CdIn2S4 (P-3m1) | HSE06+D3 | calculated bandgap energy: 0.63 eV [observed: CdIn2S4 (spinel, Fd-3m): band gap 2.28 eV (300 K, indirect, allowed, optical)]
orthorhombic Ba4In6O13 (Iba2) | HSEsol | calculated bandgap energy: 1.68 eV
orthorhombic InS | HSE06 hybrid DFT | calculated bandgap energy: 1.32 eV [observed: band gap 1.9 eV (orthorhombic)]
Pr2C2Te (C2/c) | HSE06 hybrid DFT (remark: 4f levels left out) | calculated bandgap energy: 0.00 eV
wolframite-type ScNbO4 | r²SCANh | calculated bandgap energy: 4.92 eV [observed: band gap 4.8 eV (monoclinic wolframite-type, powder, UV-vis diffuse reflectance)]
orthorhombic SrY2S4 (Pnma) | an optimally tuned hybrid with spin-orbit coupling | calculated bandgap energy: 3.39 eV [observed: band gap 3.1 eV (orthorhombic)]
Hf4MoIr3 (Im-3m) | r2SCAN meta-GGA | calculated bandgap energy: 0.00 eV
monoclinic Li5ScO4 (P2/m) | r2SCAN meta-GGA | calculated bandgap energy: 4.48 eV
sapphire (Al2O3) | HSE06 hybrid DFT | calculated bandgap energy: 8.16 eV [observed: band gap 8.7 eV (hR10, ceramic, >99% purity)]
tetragonal ordered InAs0.5P0.5 (I-42d) | HSE06+D3 | calculated bandgap energy: 1.09 eV
tetragonal MgGeAs2 (I-42d) | r²SCANh | calculated bandgap energy: 1.72 eV
BaSi6ON8 (Imm2) | HSE06 hybrid DFT | calculated bandgap energy: 5.62 eV
monoclinic ordered AuTe0.5S0.5 (Cm) | HSE06 hybrid DFT | calculated bandgap energy: 0.36 eV
orthorhombic Cu2GeTeS2 (Imm2) | HSE06 hybrid DFT | calculated bandgap energy: 1.08 eV
orthorhombic TlICl4 (Fddd) | HSE06 hybrid DFT | calculated bandgap energy: 2.86 eV
Sr2CoN2 (I4/mmm) | r2SCAN meta-GGA | calculated bandgap energy: 0.70 eV
tetragonal AgCuAl2S4 (I-4) | r²SCAN+rVV10 | calculated bandgap energy: 2.19 eV
orthorhombic TmCoO3 | HSE06 hybrid DFT (remark: 4f levels left out) | calculated bandgap energy: 3.25 eV
rhombohedral BaNb2O3(AsO4)2 (R-3c) | HSE06 hybrid DFT | calculated bandgap energy: 4.09 eV
hexagonal PaIn (P-6m2) | r2SCAN meta-GGA | calculated bandgap energy: 0.00 eV
monoclinic MgRhCd (P21/c) | r2SCAN meta-GGA | calculated bandgap energy: 0.00 eV
rhombohedral InGeSe (R-3m), start: r²SCAN | GW (G₀W₀@r²SCAN) | calculated bandgap energy: 0.78 eV
zircon-type NbBO4 | G0W0 with spin-orbit coupling | calculated bandgap energy: 4.35 eV
cubic Y12Ni6Zn (Im-3) | r2SCAN meta-GGA | calculated bandgap energy: 0.00 eV
orthorhombic PbLu2S4 (Pnma) | HSE06 hybrid DFT | calculated bandgap energy: 2.90 eV
K2NdAs5O15 (Cc) | DD-r²SCANH (remark: 4f levels left out) | calculated bandgap energy: 7.34 eV
Y3TaO7 (C2221) | HSE06 hybrid DFT | calculated bandgap energy: 5.17 eV
monoclinic NbSbO5 (C2/c) | HSE06 hybrid DFT | calculated bandgap energy: 3.88 eV
orthorhombic La2TiO5 (Cmcm) | HSE06 hybrid DFT | calculated bandgap energy: 4.78 eV
trigonal Ti8In4BN3 (P-3m1) | HSE06 hybrid DFT | calculated bandgap energy: 0.00 eV
monoclinic Rb2Mo(O2)4 (P21/c) | r²SCANh | calculated bandgap energy: 2.88 eV
Li3AlH6 (R-3) | r2SCAN meta-GGA | calculated bandgap energy: 4.22 eV